Simulation summary

HfSeTe in P3m1 (+3% uniaxial strain along [11-20], other dimensions held) was studied in PBE+D3(BJ), where its computed band-gap energy equals 0.00 eV.

Within GGA-PBE, a sheet of HfTiSe4 (+1% uniaxial strain along a shortest lattice vector) is found to have a total energy per atom referenced to zero strain of 0.542 meV atom⁻¹ and a σ_2D (uniaxial, tensile positive) of 0.573 N/m.

Within GGA-PBEsol, a two-dimensional (2D) nanosheet of CdCu3O4 is found to have a computed band-gap energy of 0.00 eV.

Within AM05, hexagonal ZrVN2 in No. 187 (keeping the ZrTiN2 lattice) (remark: doubtful) is found to have an average electron speed at the Fermi level of 2.909 10⁵ m/s.

Within GGA-PBE, trigonal YGa2N3 in No. 164 is found to have a lowest ω_opt(Γ) (< 0 if imaginary) of -170.8 cm⁻¹.

Within GGA-PBE, cristobalite-type boron phosphate (-3% biaxial strain parallel to (001), zero out-of-plane strain) is found to have a total energy per atom referenced to zero strain of 8.467 meV atom⁻¹ and an average in-plane normal stress (+ tensile, − compressive) of -3.645 GPa.

Within GGA-PBEsol, Na2NF in P-6m2 (at 5 GPa) is found to have a mean atomic volume of 12.8 Å³ per atom.

Within RPBE, trigonal Na2LiF3 in No. 164 (ε_biax = +1% in the (0001) plane) is found to have a total energy per atom referenced to zero strain of 0.632 meV atom⁻¹ and an average in-plane normal stress (+ tensile, − compressive) of 0.878 GPa.

Within GGA-PBEsol, B32 LiIn (remark: doubtful) is found to have a calculated density of 5.196 g/cm3. In the lab, LiIn (Fd-3m) shows a density of 5.158 g/cm³ (single crystal, 293 K).

trigonal BAlN2 in No. 156 was studied in optB86b-vdW, where its average electron effective mass equals 0.50 m₀.

Within RPBE, MgCu2 Laves phase is found to have a D(E) averaged from about 0.2 eV below to about 0.2 eV above E_F of 0.408 states/eV per atom.

Sr2TiNbO6 in P4/mmm was studied in GGA-PBEsol (remark: doubtful: it includes the strain energy of another functional's geometry), where its formation enthalpy equals -3.26 eV/atom.

Within GGA-PBE, monoclinic CoNiGeSi in No. 4 (ε_biax = +1% in the (001) plane) is found to have a longest center-to-vertex distance in the Ge coordination polyhedron of 2.910 Å and a (001) out-of-plane strain of -1.048 %.

monoclinic CrMn3O8 in No. 12 (+1.6% strain applied along the [001] axis) was studied in GGA-PBE, where its magnetic moment equals 0.09 μB/atom.

Within GGA-PBEsol, trigonal CdSiMoO6 in No. 149 is found to have an isotropic shear modulus μ (Hill approximation) of 53.75 GPa, an E_Hill of 143.0 GPa, an elastic constant C11 of 298.5 GPa, an elastic constant C12 of 163.0 GPa and an elastic constant C13 of 78.51 GPa.

Within rev-vdW-DF2, WVSeTe3 in P3m1 (on the lattice of WMoSeTe3) is found to have an average distance from each atom to its closest neighbor of 2.650 Å and an average distance from the V site to its 6 nearest neighbors of 2.607 Å.

tetragonal Ba2NbSnO6 in No. 123 was studied in GGA-PBE (remark: doubtful), where its D(E) averaged from about 0.2 eV below to about 0.2 eV above E_F equals 0.193 states/eV per atom.

Within HSE06@PBE, cubic CsO4Cl in No. 216 is found to have a computed direct gap E_g,dir of 7.223 eV.

RuCoNiSi6 in P3m1 (+1% uniaxial strain along [1-100]) was studied in GGA-PBEsol, where its D(E) averaged from about 0.2 eV below to about 0.2 eV above E_F equals 0.344 states/eV per atom, its total energy per atom referenced to zero strain equals 0.592 meV atom⁻¹ and its uniaxial stress (+ tensile, − compressive) equals 1.425 GPa.

orthorhombic CaPtCdSn in No. 38 (ε_biax = -3% in the (010) plane) was studied in GGA-PBEsol, where its mean atomic volume equals 21.2 Å³ per atom.

tetragonal NaO4I in No. 88 was studied in r²SCAN, where its mean atomic volume equals 13.9 Å³ per atom. Experiment gives NaO4I (I41/a) a volume of 14.18 Å³/atom (diffraction).

hexagonal RuNi2Cu in No. 187 was studied in PET-OMat-S (machine-learned potential), where its K_0 equals 194 GPa.

Within GGA-PBE, rhombohedral RuCoNi2Al4 in No. 166 (ε_biax = -0.8% in the (0001) plane) is found to have a magnetic moment of 0.15 μB/atom.

Within r²SCAN, WMoP2As2 in Cm is found to have a formation enthalpy of -0.29 eV/atom.

tetragonal SnGe2S3 in No. 139 was studied in LDA, where its lowest ω_opt(Γ) (< 0 if imaginary) equals -109.5 cm⁻¹.

Within LDA, trigonal HfSi2C3 in No. 156 (remark: doubtful: it includes the strain energy of another functional's geometry) is found to have a formation enthalpy of -0.09 eV/atom.

Within GGA-PBEsol, cubic Mn3ZnN in No. 221 is found to have a D(E) averaged from about 0.2 eV below to about 0.2 eV above E_F of 0.789 states/eV per atom, a spin polarization around the Fermi energy of -16.52 % and a maximum local spin moment of 1.295 μB. When Mn3ZnN (Pm-3m) is measured, the ordered moment is 0.617 μB (cubic, for Mn, 4.2 K, Mn I site).

Within rev-vdW-DF2, hexagonal B2NAs in No. 187 is found to have an a of 3.059 Å, a calculated density of 3.384 g/cm3 and an average distance from each atom to its closest neighbor of 1.766 Å.

orthorhombic TiMo in No. 65 (ε_biax = +0.5% in the (001) plane) was studied in revPBE, where its computed band-gap energy equals 0.00 eV.

Within r²SCAN, monoclinic ordered Ga0.5In0.5Sb in No. 12 is found to have a mean atomic volume of 25.4 Å³ per atom.

hexagonal Ti2MoC2Si in No. 186 was studied in PW91, where its D(E) averaged from about 0.4 eV below to about 0.4 eV above E_F equals 0.358 states/eV per atom.

Within r²SCAN, monoclinic TiNbCN in No. 8 is found to have a shortest Ti–X distance (X in the first shell) of 2.111 Å and a longest center-to-vertex distance in the Ti coordination polyhedron of 2.198 Å.